{"formula": "TiMoS4", "sg": "Pm", "xc": "PBE+D3(BJ)", "cell volume per atom [Å^3/atom]": 17.3}
{"formula": "ordered Hg0.125Zn0.875Se0.125Te0.875", "sg": "Pm, monoclinic", "xc": "PET-OMat-S (machine-learned potential)", "remark": "without LO-TO splitting", "highest optical phonon frequency at Γ [1/cm]": 190}
{"formula": "Al3Ti2C4", "sg": "P63/mmc, hexagonal", "case": "ε_biax = -0.5% in the (11-20) plane", "xc": "PET-MAD-S 1.6 (machine-learned potential)", "E_strain [meV per atom]": 0.591, "direction-averaged in-plane stress σip (positive for tension) [GPa]": -1.813}
{"formula": "TiHf2S6", "sg": "P-3m1, trigonal", "xc": "DFT-LDA", "remark": "doubtful: it includes the strain energy of another functional's geometry", "E_f [eV/atom]": -1.60}
{"formula": "In6PAs4Sb", "sg": "Pm, monoclinic", "case": "ε_biax = -1% in the (001) plane", "xc": "GGA-PBE", "cell volume per atom [Å^3/atom]": 29.7}
{"formula": "ordered MgGe0.5Si0.5O3", "sg": "Cc, monoclinic", "case": "[100]–[010] shear strain: +4.5%", "xc": "GGA-PBEsol", "remark": "doubtful", "reciprocal of the direction-averaged inverse hole effective mass [m_0]": 3.760}
{"formula": "PtZrGe", "sg": "F-43m, cubic", "case": "pressurized to 4 GPa", "xc": "GW (G0W0 from PBE)", "calculated smallest direct gap [eV]": 2.589}
{"formula": "Ta3WN4", "sg": "Imm2", "case": "-2% biaxial strain in the (010) plane", "xc": "SevenNet-l3i5 (machine-learned potential)", "E_strain [meV per atom]": 18.83, "direction-averaged in-plane stress σip (positive for tension) [GPa]": -14.12}
{"formula": "SiO2", "sg": "Ama2, orthorhombic", "case": "ε_biax = -1% in the (100) plane", "xc": "MACE-MPA-0 (machine-learned potential)", "E_strain [meV per atom]": 0.603, "direction-averaged in-plane stress σip (positive for tension) [GPa]": -0.619}
{"formula": "Zn2PbMgTe4", "sg": "P-4m2, tetragonal", "xc": "PBE+D3", "cell volume per atom [Å^3/atom]": 33.8}
{"formula": "La2ZnPbSi2", "sg": "Imm2", "xc": "optB88-vdW", "density of states within about 0.2 eV of the Fermi energy [states/eV per atom]": 0.385}
{"formula": "Sc2O3", "sg": "R3m, rhombohedral", "case": "ε_[11-20] = +2.4%, uniaxial", "xc": "r²SCAN", "remark": "doubtful", "conduction-band effective mass [m_0]": 0.87}
{"formula": "WS2", "case": "ultrathin sheet, -1% in-plane biaxial strain", "xc": "revPBE", "E_strain [meV per atom]": 3.677, "mean normal membrane stress (tension positive) [N/m]": -1.797}
{"formula": "ScN", "sg": "P63/mmc, hexagonal", "case": "+1.5% (0001) biaxial strain, out-of-plane dimension fixed", "xc": "DFT-LDA", "remark": "doubtful: the gap is so narrow that the bands may be inverted", "conduction-band effective mass [m_0]": 0.33}
{"formula": "AlBNP", "sg": "P3m1, trigonal", "xc": "rVV10", "remark": "doubtful: it includes the strain energy of another functional's geometry", "E_f [eV/atom]": -0.06}
{"formula": "Zn4S2SeTe", "sg": "P3m1", "xc": "PBE+D3", "remark": "doubtful: it includes the strain energy of another functional's geometry", "E_f [eV/atom]": -0.66}
{"formula": "Sr3AlAs3", "sg": "Cmce", "case": "-4.5% uniaxial strain along [100]", "xc": "r²SCAN", "unit-cell parameter a [Å]": 18.36, "length of lattice vector b [Å]": 6.718, "lattice constant c [Å]": 12.80, "ρ [g/cm³]": 4.331, "nearest-neighbor distance averaged over all atoms [Å]": 2.721, "d_min(Sr–first shell) [Å]": 3.051, "measured": "Sr3AlAs3 (Cmce): a = 19.149 Å (single crystal, 200 K, single-crystal X-ray diffraction, on the paper's own axes); unstrained Sr3AlAs3 (orthorhombic): density = 4.29 g/cm³ (200 K, from X-ray cell)"}
{"formula": "PtSe", "case": "ultrathin sheet, using the PtTe cell parameters", "xc": "DFT-LDA", "calculated electronic band gap [eV]": 0.00}
{"formula": "orthorhombic NiGe", "case": "ε_biax = +2% in the (001) plane", "xc": "SevenNet-0 (machine-learned potential)", "cell volume per atom [Å^3/atom]": 13.7, "measured": "unstrained NiGe (Pnma): volume = 13.40 Å³/atom (diffraction)"}
{"formula": "SnGe2C", "sg": "R3m", "xc": "AM05", "density of states within about 0.2 eV of the Fermi energy [states/eV per atom]": 0.076}
{"formula": "ordered Cd0.25Hg0.25Zn0.5S", "sg": "Cm, monoclinic", "xc": "Stillinger-Weber (force field)", "lowest q = 0 optical phonon frequency ν_opt (minus sign if imaginary) [1/cm]": 74.59}
{"formula": "ordered In0.25Ga0.5Al0.25P", "sg": "Amm2, orthorhombic", "case": "ε_biax = -2% in the (100) plane", "xc": "HSE06@PBE", "calculated electronic band gap [eV]": 1.91}
{"formula": "Sn4S5Se3", "sg": "Cm", "xc": "GGA-PBEsol", "conduction-band effective mass [m_0]": 0.34}
{"formula": "YNaAsBr", "sg": "R3m, rhombohedral", "case": "ε_biax = -1% in the (0001) plane", "xc": "DFT-LDA", "ε(0)": 14.1}
{"formula": "wurtzite AlN", "sg": "P63mc", "case": "-1.6% uniaxial strain along [0001]", "xc": "PET-OMat-S (machine-learned potential)", "cell volume per atom [Å^3/atom]": 10.5, "measured": "unstrained AlN (P63mc): volume = 10.43 Å³/atom (diffraction)"}
{"formula": "ordered In0.75Ga0.25P", "sg": "R3m, rhombohedral", "xc": "r²SCAN", "E_f [eV/atom]": -0.38}
{"formula": "Ni3Sn2Sb2", "sg": "C2/m", "xc": "PET-OMat-S (machine-learned potential)", "bulk modulus B0 [GPa]": 95}
{"formula": "Li2AuCl3", "sg": "Cmcm, orthorhombic", "xc": "GGA-PBEsol", "cell volume per atom [Å^3/atom]": 18.4}
{"formula": "Ge", "sg": "P63/mmc, hexagonal", "xc": "PBE+SOC", "remark": "doubtful", "average vF [10⁵ m/s]": 12.35}
{"formula": "CoRhMoTa", "sg": "Pmmm, orthorhombic", "case": "pressurized to 7.5 GPa", "xc": "PET-OMat-S (machine-learned potential)", "cell volume per atom [Å^3/atom]": 14.0}
{"formula": "GaSc5N6", "sg": "C2/m, monoclinic", "xc": "GGA-PBEsol", "remark": "doubtful: the gap is so narrow that the bands may be inverted", "conduction-band effective mass [m_0]": 0.26}
{"formula": "HfTi2BaO6", "sg": "R32, rhombohedral", "xc": "SevenNet-0 (machine-learned potential)", "remark": "without LO-TO splitting", "highest optical phonon frequency at Γ [1/cm]": 637}